We ran r²SCAN on LuVO3 (Pnma) (at 15 GPa) and found that its largest atomic spin magnetic moment is 1.823 μ_B. In the lab, LuVO3 (Pnma) at ambient pressure shows an ordered moment of 1.2 μB (single crystal, for V, single-crystal neutron diffraction and spherical neutron polarimetry).
When Cs2NaFeF6 (Fm-3m) is calculated with HLE17, the largest atomic spin magnetic moment is 4.180 μ_B.
We ran HSE06 on NaSe2Tm (#166) and found that its largest atomic spin magnetic moment is 1.958 μ_B.
When CrCuP2Se6 (#5) is calculated with LDA, the largest atomic spin magnetic moment is 2.698 μ_B.
We ran optB86b-vdW on Ge2MnSe4 (#12) (FM configuration) and found that its largest atomic spin magnetic moment is 2.811 μ_B.
We ran LDA+U on melilite-type Ge2MnOS6Sr2 (alternating spin-up and spin-down (100) planes) and found that its largest atomic spin magnetic moment is 4.457 μ_B.
We ran r²SCAN on Np2S5 (#137) (remark: doubtful: the k-mesh, or the interpolation on it, may be too coarse) and found that its largest atomic spin magnetic moment is 3.256 μ_B.
When Sc2MnGeO6 (R3) is calculated with r²SCAN, the largest atomic spin magnetic moment is 4.481 μ_B.
When HfMoO8TiZr (#16) (under uniaxial strain of +1.6% in the [010] direction) is calculated with vdW-DF-cx, the largest atomic spin magnetic moment is 1.472 μ_B.
When CrCsO6S (#149) (++− spin pattern) is calculated with GAM, the largest atomic spin magnetic moment is 1.413 μ_B and the ΔE relative to the FM-initialised state is 6.955 meV per Cr atom.
We ran r²SCAN on CdMnSSe (Pmm2) (spins alternating (110) planes) and found that its largest atomic spin magnetic moment is 4.134 μ_B.
When F6InNi (#148) (alternating spin-up and spin-down (10-11) planes) is calculated with HSE06, the largest atomic spin magnetic moment is 0.835 μ_B.
We ran mBEEF on Np2Te5 (#137) (under uniaxial strain of +1.5% in the [110] direction) (remark: doubtful: the k-mesh, or the interpolation on it, may be too coarse) and found that its largest atomic spin magnetic moment is 3.638 μ_B.
When FeF2 (I4/mmm) is calculated with HSE06, the largest atomic spin magnetic moment is 3.708 μ_B. As measured, FeF2 (P42/mnm) has an ordered moment of 4 μB (for Fe, 23 K).
We ran r²SCAN on FeNiO6Ti2 (#146) and found that its largest atomic spin magnetic moment is 3.704 μ_B.
When Ti3Se4 (C2/m) (at 2 GPa) is calculated with TM (remark: doubtful), the largest atomic spin magnetic moment is 0.286 μ_B.